Within PET-OMat-S (machine-learned potential), Cu2PbGeSe4 [I-4] (remark: without LO-TO splitting) is found to have an ω_max(Γ) of 220 cm⁻¹. NaYZr2O6 [Amm2] was studied in MACE-MPA-0 (machine-learned potential) (remark: without LO-TO splitting), where its ω_max(Γ) equals 790 cm⁻¹. Within GGA-PBE, hydrophilite (calcium chloride) (+2.4% (010) biaxial strain) (remark: without LO-TO splitting) is found to have an ω_max(Γ) of 237 cm⁻¹. Within GGA-PBE, TiNbRu2 [Fm-3m] (remark: without LO-TO splitting) is found to have an ω_max(Γ) of 210 cm⁻¹. Within MACE-MPA-0 (machine-learned potential), SnPbSi6 [R3m] (remark: without LO-TO splitting) is found to have an ω_max(Γ) of 389 cm⁻¹. Hg4SSe2Te [Pm] was studied in Stillinger-Weber (force field) (remark: without LO-TO splitting), where its ω_max(Γ) equals 325 cm⁻¹. Pt2Co3Ni3 [P4mm] was studied in SevenNet-l3i5 (machine-learned potential) (remark: without LO-TO splitting), where its ω_max(Γ) equals 270 cm⁻¹. Mo2Se3Te [P3m1] (+2.4% biaxial strain in the (0001) plane, other dimensions held) was studied in PBE+D3(BJ) (remark: without LO-TO splitting), where its ω_max(Γ) equals 334 cm⁻¹. Within r2SCAN meta-GGA, AgIn [C2/m] (remark: without LO-TO splitting) is found to have an ω_max(Γ) of 155 cm⁻¹. Cs2PdF6 [Fm-3m] was studied in SevenNet-0+D3(BJ) (machine-learned potential) (remark: without LO-TO splitting), where its ω_max(Γ) equals 585 cm⁻¹. gallium nitride (-1.5% (0001) biaxial strain) was studied in GFN1-xTB (tight binding) (remark: without LO-TO splitting), where its ω_max(Γ) equals 467 cm⁻¹. Experimentally, unstrained GaN (P63mc) has a highest zone-centre phonon of 692 cm⁻¹ (300 K, inelastic x-ray scattering). Al3P2As [P3m1] was studied in DFT-LDA (remark: without LO-TO splitting), where its ω_max(Γ) equals 442 cm⁻¹. Ti4C3N [Pm-3m] (+3% strain along the [001] axis, no transverse cell relaxation) was studied in PET-MAD-S 1.6 (machine-learned potential) (remark: without LO-TO splitting), where its ω_max(Γ) equals 586 cm⁻¹. spinel silicon nitride (external pressure of 6 GPa) was studied in GGA-PBEsol (remark: without LO-TO splitting), where its ω_max(Γ) equals 979 cm⁻¹. As measured, Si3N4 (P63/m) at ambient pressure has a highest zone-centre phonon of 1047 cm⁻¹ (Raman). Within PET-OMAD-S (machine-learned potential), Mg2PbPBr3 [P4/mmm] (remark: without LO-TO splitting) is found to have an ω_max(Γ) of 220 cm⁻¹. Within GGA-PBEsol, w-BN [P63mc] (-0.75% biaxial strain in the (0001) plane) (remark: without LO-TO splitting) is found to have an ω_max(Γ) of 1129 cm⁻¹. Experiment gives unstrained BN (hexagonal, AA' stacking, P63/mmc) a highest zone-centre phonon of 1366 cm⁻¹ (Raman spectroscopy). Ge3Si [R-3m] (+1.5% biaxial strain in the (0001) plane) was studied in GFN1-xTB (tight binding) (remark: without LO-TO splitting), where its ω_max(Γ) equals 375 cm⁻¹. Within PBEsol+D3(BJ), In2PSb [P-4m2] (remark: without LO-TO splitting) is found to have an ω_max(Γ) of 294 cm⁻¹. La2NP [R-3m] (-1% (0001) biaxial strain) was studied in GGA-PBE (remark: without LO-TO splitting), where its ω_max(Γ) equals 352 cm⁻¹. Within CHGNet 0.3.0+D3(BJ) (machine-learned potential), CdZnS2 [P3m1] (remark: without LO-TO splitting) is found to have an ω_max(Γ) of 292 cm⁻¹. Within GGA-PBE, wurtzite AlN [P63mc] (-1% biaxial strain in the (0001) plane) (remark: without LO-TO splitting) is found to have an ω_max(Γ) of 714 cm⁻¹. In the lab, AlN (F-43m) shows a highest zone-centre phonon of 646 cm⁻¹ (film, infrared spectroscopic ellipsometry). Within SevenNet-0 (machine-learned potential), Fe2Co3Cu3 [P4mm] (remark: without LO-TO splitting) is found to have an ω_max(Γ) of 247 cm⁻¹. Within revPBE+D3(BJ), wurtzite beryllium oxide [P63mc] (+2.4% (10-10) biaxial strain) (remark: doubtful; without LO-TO splitting) is found to have an ω_max(Γ) of 1006 cm⁻¹. In the lab, unstrained BeO (bromellite, P63mc) shows a highest zone-centre phonon of 1097 cm⁻¹ (Raman). Hf3Zr2S10 [P-3m1] was studied in PBE+D3(BJ) (remark: without LO-TO splitting), where its ω_max(Γ) equals 350 cm⁻¹.